rhombohedral LaAlO3 (No. 167) was studied in PET-OMAD-S (machine-learned potential), where its volume per atom equals 11.0 Å3/atom. As measured, it has a volume of 11.05 Å³/atom (diffraction).

SrHfPd2 (No. 123) was studied in DFT (LDA), where its volume per atom equals 20.2 Å3/atom.

CrMoRu (No. 74) was studied in N12, where its volume per atom equals 13.7 Å3/atom.

Within GFN1-xTB (tight binding), Ag2ICl (No. 123) is found to have a volume per atom of 25.7 Å3/atom.

Pd2CuSn4 (No. 166) (-0.8% (10-10) biaxial strain) was studied in DFT-PBEsol, where its volume per atom equals 20.3 Å3/atom.

Within HSE06+D3, CS14 (No. 166) is found to have a volume per atom of 27.9 Å3/atom. In experiments on it, the volume is 25.30 Å³/atom (diffraction).

Within r2SCAN+D4, ZnGa2SiP4 (No. 121) is found to have a volume per atom of 19.4 Å3/atom.

L12 NbRh3 was studied in AM05, where its volume per atom equals 14.2 Å3/atom. In experiments on NbRh3 (Pm-3m), the volume is 14.34 Å³/atom (diffraction).

PbHgBr2I2 (No. 12) was studied in r2SCAN+rVV10, where its volume per atom equals 35.8 Å3/atom.

Within DFT (r2SCAN), AgHg2BSe4 (I-4) (-0.8% biaxial strain in the (001) plane) is found to have a volume per atom of 24.0 Å3/atom.

Nb4CN2 (No. 119) was studied in SOGGA, where its volume per atom equals 11.8 Å3/atom.

Within DFT (LDA), CsAlTe2 (I4/mcm) is found to have a volume per atom of 34.3 Å3/atom.

PtAg3 (No. 221) was studied in DFT (LDA), where its volume per atom equals 15.6 Å3/atom.

Within DFT (r2SCAN), CsAcSe2 (No. 194) (+0.8% (11-20) biaxial strain) is found to have a volume per atom of 39.3 Å3/atom.

Li3H3I2ClBr3 (No. 8) was studied in PET-OMat-S+D3(BJ) (machine-learned potential), where its volume per atom equals 24.0 Å3/atom.

HfTaSi2O7 (No. 5) was studied in AM05, where its volume per atom equals 11.7 Å3/atom.